Calculated properties

C54 TiSi2 [No. 70]; PW91; N(E) within ~0.4 eV of E_F 0.362 states/eV per atom
Mo2S2SeTe [No. 156]; PBE+D3(BJ); a 3.261 Å; unit cell dimension c 12.55 Å
MgZn3O4 [Cm]; PBE+D3(BJ); calculated minimum direct band gap 1.318 eV; vs lab value: Mg0.25Zn0.75O (alloy, wurtzite, P63mc): band gap = 3.8 eV (film, 300 K, optical absorption)
In2PAs [R3m], (11-20) surface, 6.4 Å film; PW91; electron affinity χ 4.48 eV
HfSiO4 [P63mc]; MACE-MPA-0+D3(BJ) (machine-learned potential); volume 23.3 Å3/atom; vs lab value: HfSiO4 (I41/amd): volume = 10.73 Å³/atom (diffraction)
Ba2HfZrO6 [No. 123]; PBE0@PBE; calculated max. energy gap near E_F 5.900 eV; calculated HOMO-LUMO energy gap ΔE_HL 5.900 eV
In(0001) surface [No. 194], t_film = 8.1 Å; rSCAN; calculated bandgap energy 0.00 eV; vs lab value: bulk In (I4/mmm): band gap = 0 eV (a metal, no gap)
CoNiSi2(100) surface [No. 31], t_film = 7.9 Å; DFT-PBE; surface energy γ 2.01 J/m^2
HfO2 [No. 164], freestanding sheet, 1-layer; PBE+D3(BJ); cleavage energy E_cl 0.33 J/m^2
PdPtS2, (100)-cut slab, thickness ≈ 9 Å, indexed as {101} in the underlying tetragonal cell, Te substituted for the outermost S; DFT (LDA); work function 5.07 eV
SiGe [P63mc], Bi substituting for Ge (site 1 of 2), 1 in 16; DFT-r2SCAN (remark: doubtful: it includes the strain energy of another functional's geometry); ΔE_sub 1.68 eV
NbWGe2Si2(010) surface [No. 8], t_film = 8.2 Å; rev-vdW-DF2; calculated bandgap energy 0.00 eV
Ge3Si3N8 [R3], neutral Ge vacancy, 28-atom cell; optB86b-vdW; cell spin magnetic moment 4 Bohr magnetons; maximum site-projected spin moment 0.502 Bohr magnetons
Pd2GeSi [Pmn21], (100) surface, 5.2 Å film; WC; N(E) within ~0.2 eV of E_F 0.362 states/eV per atom
BN, freestanding sheet; DFT-PBEsol; electron affinity χ 1.26 eV
MoTe2, As substituting for Te in a sheet, 4.17% As; DFT-PBEsol; calculated HOMO-LUMO energy gap ΔE_HL 0.000 eV
Ga3Al2AsSb4 [No. 8]; PET-OMAD-S (machine-learned potential); bulk modulus B_0 52 GPa
BaAlBTiO6 [No. 146]; DFT-r2SCAN (remark: doubtful: it includes the strain energy of another functional's geometry); ΔH_f -3.11 eV per atom
CuSn4 [Ccce], (010) surface, 18.1 Å film; DFT-PBEsol (remark: doubtful: it includes the strain energy of another functional's geometry); surface energy γ 0.43 J/m^2
Rh3Ni2 [C2/m], (100) surface, 3.8 Å film; DFT-PBE; N(E) within ~0.2 eV of E_F 1.952 states/eV per atom; DOS spin polarization near E_F -40.69 %; maximum site-projected spin moment 0.839 Bohr magnetons
IrPt2Ni5Si8 [No. 6], neutral Pt-on-Ni antisite (Pt(Ni)) (site 2 of 5), periodic cell with 32 atoms; DFT-r2SCAN; N(E) within ~0.4 eV of E_F 0.247 states/eV per atom
AuCu2Bi3 [No. 164], substitutional Li on the Cu site (Li(Cu)) (next to 2 Au and 6 Bi), doped with 25% lithium; DFT-PBEsol; N(E) within ~0.4 eV of E_F 0.441 states/eV per atom
hexagonal Li3P(11-20) surface [No. 194], t_film = 4.2 Å; DFT-r2SCAN (remark: doubtful: it includes the strain energy of another functional's geometry); surface energy γ 0.63 J/m^2
Al3GaSb4 [No. 215]; PBE+D3; S-wave velocity of the polycrystalline material 2.641 km s⁻¹; Θ_D (elastic) 281.7 K